LDA run on PtTe (R3̄m) finished: V/N = 22.1 Å³ per atom [expt.: volume 22.65 Å³/atom (diffraction)]